Computed values

1. chalcopyrite CuGaSe2 (I-42d), +1.6% biaxial strain parallel to (001), zero out-of-plane strain: DFT (LDA) (remark: without LO-TO splitting) top zone-centre optical mode 239 1/cm [measured: unstrained CuGaSe2 (I-42d): highest zone-centre phonon 257 cm⁻¹ (polarised infrared reflectivity)]
2. TaVO5 (Cmcm): PBE0 theoretical VBM–CBM gap 3.01 eV
3. Ru2AsS (Pmm2), under 15 GPa: DFT (LDA) theoretical VBM–CBM gap 0.00 eV
4. C15 ZrV2, biaxial ε∥ = +1%, (110) plane: DFT (PBE) theoretical VBM–CBM gap 0.00 eV [measured: unstrained ZrV2 (Fd-3m): band gap 0 eV (a metal, no gap)]
5. CdZnS2 (P3m1): DFT (r2SCAN) orientationally averaged effective hole mass (harmonic average) 0.586 m₀
6. Ta2W3MoN6 (P3m1): PET-OMat-S (machine-learned potential) ΔHf -0.35 eV atom⁻¹
7. BaMoSb2 (I4/mmm): MACE-MPA-0 (machine-learned potential) ΔHf -0.28 eV atom⁻¹
8. NiAgCu2 (P2/m): DFT (LDA) (remark: doubtful: it includes the strain energy of another functional's geometry) ΔHf 0.20 eV atom⁻¹
9. GaAlN2 (P3m1), -1% uniaxial strain along [1-100]: DFT (PBEsol) cell parameter a 3.125 angstrom, c 5.104 angstrom, theoretical density 4.766 g cm⁻³, mean NN distance 1.905 angstrom, min. Ga–1NN distance 1.927 angstrom, distance from gallium to the furthest atom in its first coordination sphere 1.959 angstrom
10. WVS4 (P-6m2), at the lattice parameters of WMoS4: rev-vdW-DF2 mean NN distance 2.386 angstrom, average of the 6 shortest interatomic distances from the V site 2.356 angstrom
11. KNaNiF4 (I4mm), uniaxial strain ε = -1% along [110]: PW91 theoretical VBM–CBM gap 0.80 eV
12. PbFe2HfO6 (R32): DFT (PBE) (remark: not the ground state) theoretical density 8.635 g cm⁻³, mean NN distance 2.015 angstrom, cell parameter a 5.484 angstrom, c 13.14 angstrom, average of the 3 shortest interatomic distances from the Pb site 2.418 angstrom
13. cubic BaSi2 (P4132): DFT (PBEsol) bulk elastic modulus 58 GPa [measured: BaSi2 (Pnma): bulk modulus 27.94 GPa (powder, high-pressure X-ray diffraction)]
14. CsLuTi2O6 (Amm2), under 6 GPa: DFT (PBEsol) orientationally averaged effective hole mass (harmonic average) 1.297 m₀
15. SnSi2Ge3 (I-4m2), +1.5% biaxial strain parallel to (001), zero out-of-plane strain: DFT (PBEsol) (remark: doubtful: the gap is so narrow that the bands may be crossed or inverted) theoretical smallest valence-to-conduction band gap at the same k-point 0.101 eV
16. Zn7S4Se3 (R3m), +1.6% biaxial strain parallel to (0001), zero out-of-plane strain: DFT (r2SCAN) orientationally averaged effective hole mass (harmonic average) 0.422 m₀, energy difference ΔE with respect to the unstrained lattice 5.329 meV per atom, direction-averaged in-plane stress σip (positive for tension) 2.631 GPa